We ran rev-vdW-DF2 on the (010) surface of TiMoAl6 (space group C2/m) (5.7 Å film) (remark: doubtful: it includes the strain energy of another functional's geometry) and found that its surface energy is 2.00 J/m2. We ran DFT (PBEsol) on the (010) face of La2PtAuAl6 (space group Cm, monoclinic) (film thickness 4.3 Å) (remark: doubtful) and found that its density of states within about 0.2 eV of the Fermi level is 0.863 states/eV per atom. Experimentally, In2O3 (Ia-3) has an electron affinity of 4.5 eV. When the (010) face of In2O3 (space group Pbcn, orthorhombic) (film thickness 8.4 Å) is calculated with DFT (PBEsol), the electron affinity is 6.00 eV. When Ba2TiRuO6 (space group P4/mmm, tetragonal) is calculated with DFT (PBE), the formation energy is -2.42 eV/atom. We ran WC on the (100) face of TaNiAl2 (space group I-4m2, tetragonal) (film thickness 9.4 Å) (remark: doubtful: it includes the strain energy of another functional's geometry) and found that its surface energy is 2.00 J/m2. When a neutral Na vacancy (next to 6 Cl) in Na3Cl2Br (space group P-6m2) (24-atom cell, from the pure elements) is calculated with MACE-MPA-0 (machine-learned potential), the formation energy is 3.88 eV. When a 2D slab of InGaSSe is calculated with DFT (PBEsol), the calculated band gap is 1.91 eV. We ran DFT (PBEsol) on the (100) face of NiCu2 (space group Immm, orthorhombic) (film thickness 5.0 Å) (remark: doubtful) and found that its density of states within about 0.2 eV of the Fermi level is 0.772 states/eV per atom. We ran DFT (PBEsol) on the (11-20) surface of NbMoN2 (space group P-6m2) (7.3 Å film) and found that its density of states within about 0.2 eV of the Fermi level is 0.410 states/eV per atom. When the (001) face of Zr2TiN3 (space group I4/mmm, tetragonal) (film thickness 20.3 Å) is calculated with DFT (PBEsol) (remark: doubtful: it includes the strain energy of another functional's geometry), the surface energy is 1.36 J/m2. When B19 WIr is calculated with DFT (PBE), the density of states within about 0.2 eV of the Fermi level is 0.627 states/eV per atom and the mean Fermi velocity is 5.373 10⁵ m/s. We ran DFT (PBEsol) on a Si substitutional on P (SiP) in tuite (Ca3P2O8) (doped with 25% silicon) and found that its net spin moment of the cell is 1 μB and its largest spin moment on one atom is 0.213 μB. When a Zr substitutional on Ti (ZrTi) in Ag2CdTiO4 (space group P-3m1, trigonal) (1 of 4 replaced) is calculated with DFT (PBEsol), the substitution energy is -0.73 eV. We ran DFT (PBE) on the (0001) face of K3P (space group P63/mmc, hexagonal) (film thickness 20.3 Å) and found that its ionization energy is 2.11 eV. When Ga6Al12P3SiAs14 (space group P31m, trigonal) is calculated with DFT (r2SCAN) (remark: doubtful), the calculated widest gap near the Fermi level is 1.165 eV. When a 2D slab of ZrSnS4 (space group P2/m, monoclinic) (3L) is calculated with hybrid DFT (HSE06), the ionization energy is 7.21 eV. When the (11-20) surface of MgGeN2 (space group P3m1) (8.0 Å film) is calculated with PBEsol+D3, the surface energy is 1.55 J/m2. We ran PET-OMAD-S+D3(BJ) (machine-learned potential) on CrMoO6 (space group Pm) (remark: doubtful: the cell and its end members may not have kept one structure) and found that its energy of mixing from CrO3 and MoO3 in the Ama2 structure is 6.448 meV/atom. We ran SevenNet-0 (machine-learned potential) on ZrSeTe (space group P3m1, trigonal) (remark: doubtful: it includes the strain energy of another functional's geometry) and found that its formation energy is -1.09 eV/atom. We ran PBE+D4 on the (11-20) surface of CaAl2Si2 (space group P-3m1) (8.3 Å film) and found that its ionization energy is 3.89 eV. When the (11-20) face of LaAlH6 (space group R-3m, rhombohedral) (film thickness 9.7 Å) is calculated with DFT (PBE), the calculated band gap is 2.15 eV. We ran PET-OMAD-S (machine-learned potential) on Zr5CN4 (space group C2/m, monoclinic) and found that its volume is 12.0 Å³/atom. When the (100) face of Fe4Ni (space group C2/m, monoclinic) (film thickness 5.7 Å) is calculated with DFT (PBE), the work function is 4.09 eV. We ran DFT (PBE) on K2AgAs (space group Cmcm, orthorhombic) and found that its calculated band gap is 1.09 eV. When a P substitutional on Te (PTe) (site 2 of 4) in a sheet of WMoTe4 (doped with 4.17% phosphorus) is calculated with DFT (PBEsol) (remark: doubtful), the work function is 4.51 eV. Experiment gives Sn (I41/amd) a work function of 4.42 eV. We ran DFT (PBEsol) on the (110) face of β-Sn (film thickness 10.5 Å) and found that its work function is 4.25 eV. When the (10-10) surface of LiC6 (space group P6/mmm) (11.2 Å film) is calculated with MS2, the work function is 5.67 eV. We ran DFT (PBE) on Ru (space group Fm-3m, cubic) and found that its density of states within about 0.4 eV of the Fermi level is 1.013 states/eV per atom. We ran DFT (PBEsol) on Mg3Ni3As4 (space group R3m, rhombohedral) and found that its lattice constant a is 7.992 Å and its lattice constant c is 9.792 Å. When GaAl3PSbAs2 (space group Pm) is calculated with WC, the calculated band gap is 0.40 eV. When the (10-10) surface of V2N3 (space group P-3m1) (4.8 Å film) is calculated with DFT (PBEsol), the surface energy is 2.27 J/m2. We ran SevenNet-l3i5+D3(BJ) (machine-learned potential) on Rb4CaCd3Cl12 (space group Im-3m) and found that its bulk modulus is 30 GPa.